Computed values

According to PBEsol, caesium hexafluorosilicate (Cs2SiF6) (Fm-3m) has a static k value of 5.4.

According to PBEsol, Sr2MgO2I2 (C2/m) has a static k value of 11.9.

At the AM05 level, Ba2TlSbO6 (R-3) (remark: doubtful) shows a static k value of 25.4.

According to PBEsol, Na2CdGeO4 (I-4) has a static k value of 6.9.

At the PBEsol level, thortveitite-type indium disilicate (+2% [001] uniaxial strain) shows a static k value of 9.4.

According to PBEsol, CuHgScTe3 (Cm) (remark: doubtful) has a static k value of 16.7.

According to PBEsol, La2SiO5 (C2/c) has a static k value of 13.2.

At the PBEsol level, CdMg2S2Se (R3m) shows a static k value of 7.9.

According to PBEsol, B2PAs (R3m) (biaxial ε∥ = +2.4%, (10-10) plane) has a static k value of 9.8.

According to r2SCAN, LiBi4Nb3O14 (C2/c) has a static k value of 69.3.

According to PBEsol, Sc2YAlN4 (Cm) (remark: doubtful) has a static k value of 45.6.

At the AM05 level, lithium nitride (Li3N) (P6/mmm) (remark: doubtful) shows a static k value of 11.1. As measured, it has a static permittivity of 6 (along c, infrared reflectivity).

According to PBEsol, ordered Sc0.2Al0.8N (Immm) has a static k value of 27.3. In the lab, Sc0.2Al0.8N (alloy, wurtzite, P63mc) shows a static permittivity of 15 (film, along c, 300 K, capacitance-voltage).

At the PBEsol level, BaSbO3 (C2/m) shows a static k value of 38.8.

At the r2SCAN level, Na4UO5 (I4/m) (+1.5% uniaxial strain along [001]) shows a static k value of 11.2.

At the PBEsol level, YAuO2 (P6_3/mmc) (-3% [11-20] uniaxial strain) shows a static k value of 11.7.